[MACE-MPA-0 (machine-learned potential)] SnTiMn₂O₆ in #146: elastic modulus C44 = 60.81 GPa, Poisson's ratio (Hill) = 0.325, longitudinal acoustic velocity (polycrystalline average) = 6.923 km s⁻¹, aggregate shear-wave velocity V_S = 3.524 km s⁻¹, Debye temperature (elastic) = 514.9 K
[WC] HfTi3Si2Ge2 in Pm, at 3 GPa: mean density of states in a window of roughly ±0.2 eV centred on E_F = 0.278 states/eV per atom
[PBEsol] RhCo in #12, keeping the RuRh lattice: mean density of states in a window of roughly ±0.2 eV centred on E_F = 1.627 states/eV per atom, ⟨v_F⟩ = 2.492 10⁵ m/s, DOS spin polarization near E_F = -26.43 %, largest local magnetic moment (spin contribution) = 1.983 μB
[r2SCAN] HfZr2N3 in C2/m, +4.5% shear strain between [100] and [010]: mean density of states in a window of roughly ±0.4 eV centred on E_F = 0.300 states/eV per atom
[GW (G0W0 from PBE)] Al₃P₂As in #156, +2.4% biaxial strain in (0001), no Poisson relaxation: theoretical bandgap = 2.1 eV
[MEAM (force field)] rock-salt TiN, +1.5% (001) biaxial strain: average volume per atom = 10 A^3/atom; vs lab value: unstrained TiN (Fm-3m): volume 9.51 Å³/atom (diffraction)
[PBE] NbTiSiGe in #25, -2% (001) biaxial strain: average volume per atom = 16 A^3/atom
[PET-MAD-S 1.6 (machine-learned potential)] MoVTiSi₆ in #3 (remark: without LO-TO splitting): highest optical phonon frequency at Γ = 423 cm⁻¹